Simulation summary

According to r2SCAN, Ti4Mn3Pd in P4/mmm, No. 123 (-1.6% strain applied along the [110] axis) (remark: doubtful) has a calculated band gap of 0.00 eV.
According to LDA, rhombohedral silver bismuth selenide in R-3m, No. 166 (P = 6 GPa) has a reflectance at 589 nm of 67.42 %, a refractive index at 589 nm of 6.110, an extinction coefficient at 589 nm of 4.947, a refractive index at 193 nm of 1.083 and an extinction coefficient at 193 nm of 1.521.
At the LDA level, β′-CuZn shows a volume of 11.7 Å³ per atom. Experiment gives CuZn (Pm-3m) a volume of 12.77 Å³/atom (diffraction).
At the LDA level, La3In2Ga in P-3m1, No. 164 shows a density of states within about 0.2 eV of the Fermi level of 0.638 states/eV per atom.
At the HSE06 level, BaMnBi2O8 in C2/m, No. 12 shows a calculated band gap of 2.42 eV.
At the r2SCAN+D3(BJ) level, Pb4H6Cl10Si4 in P-1, No. 2 (-2.4% strain applied along the [100] axis) shows a lattice constant a of 6.636 Å, a lattice constant b of 9.596 Å, a lattice constant c of 9.833 Å, a density of 3.578 g/cm³, a mean distance to the nearest neighbour of 1.935 Å and a shortest distance from Pb to its first shell of neighbours of 1.763 Å.
At the r2SCAN level, magnesium orthostannate in C2/m, No. 12 (-0.75% strain applied along the [100] axis) shows a longest distance from O to its first shell of neighbours of 2.123 Å and a mean transverse strain of 0.193 %.
According to r2SCAN, Zr3Cr2Cu in Cmmm has a density of states within about 0.2 eV of the Fermi level of 0.895 states/eV per atom, a spin polarisation near the Fermi level of -47.77 % and a largest spin moment on one atom of 3.013 μB.
At the PBEsol level, Fe2P-type palladium silicide (+1.5% strain applied along the [11-20] axis) shows a volume of 13.9 Å³ per atom. Measurements on unstrained Pd2Si (P-62m) find a volume of 13.94 Å³/atom (diffraction).
At the GAM level, Y2Pt2Ga3 in C2/m shows an energy of formation of -0.80 eV per atom.
At the rev-vdW-DF2 level, Pt5PbP in P4/mmm (+1.2% biaxial strain in the (110) plane) shows a density of states within about 0.2 eV of the Fermi level of 0.352 states/eV per atom.
At the rev-vdW-DF2 level, SnReS4 in P2/m, No. 10 shows a volume of 20.1 Å³ per atom.
According to vdW-DF-cx, MgMn2NbO6 in P1 has a net moment of 0.10 μB per atom.
According to HSE06, Al2SSe2 in I41md, No. 109 (P = 4 GPa) has a change in volume of -10.99 %.
According to LDA, Ce4Pt3Au in Pmm2, No. 25 (in the La4Pt3Au lattice) has a net moment of 0.31 μB per atom.
According to PBEsol, CeAg3Sb2 in P-3m1, No. 164 has an energy of formation of -0.33 eV per atom.
At the PET-OMat-S (machine-learned potential) level, Pd2Se3 in R-3m (remark: doubtful: it includes the strain energy of another functional's geometry) shows an energy of formation of -0.25 eV per atom.
At the HSE06 level, Mg2STe in I-42d, No. 122 shows a mean electron mass of 0.21 electron masses.
According to PBEsol, RbCoF3 in P4/mmm (remark: doubtful: it relaxed to a cell whose proportions differ from the given one's by over 8%) has a volume of 13.5 Å³ per atom.
According to r2SCAN, Y3As2Bi in P-3m1, No. 164 (P3m1 ordering, 33% unlike pairs) has an energy of formation of -1.59 eV per atom.
At the r2SCAN level, Sn4Si7C in P3m1, No. 156 shows a lattice constant a of 4.026 Å, a lattice constant c of 19.86 Å, a density of 4.071 g/cm³ and a mean distance to the nearest neighbour of 2.390 Å.
According to HSE06, Pb2SeTe in Cm, No. 8 has a calculated smallest direct gap of 1.271 eV, a hole mass (harmonic mean over directions) of 0.187 m_e and a median energy of the optical transitions of 2.930 eV. When PbSe0.5Te0.5 (alloy, Fm-3m) is measured, the band gap is 0.3 eV (300 K, optical gap).
According to TM, BiTlF6 in R-3 has a calculated band gap of 2.66 eV.
According to DD-r2SCANH, K2CAs2 in I4/mmm, No. 139 has a calculated band gap of 2.66 eV.
According to r2SCAN+rVV10, V5Ge in P-62m has a density of states within about 0.2 eV of the Fermi level of 1.047 states/eV per atom.
At the HSE06 level, Nb4W3Mo2 in P-3m1, No. 164 (remark: without LO-TO splitting) shows a top optical phonon of 255 cm⁻¹.
According to revTPSS, lead(II) oxide in P4/nmm, No. 129 has a hole mass (harmonic mean over directions) of 1.929 m_e.
According to optB88-vdW, CaPbTl2Se2Br2 in R3m, No. 160 has a mean electron mass of 0.55 electron masses.
According to r2SCAN, ScNi2 in Fd-3m (at 10 GPa) has a density of states within about 0.2 eV of the Fermi level of 0.615 states/eV per atom.
According to PBEsol, Pb2SnZr3O9 in Cmmm, No. 65 has a volume of 14.2 Å³ per atom.
According to r2SCAN+D3(BJ), C34H26 in P-1, No. 2 (P = 1.5 GPa) (remark: without LO-TO splitting) has a top optical phonon of 3222 cm⁻¹.
According to HSE06, Ag6Cu in R-3, No. 148 has an energy of formation of 0.04 eV per atom.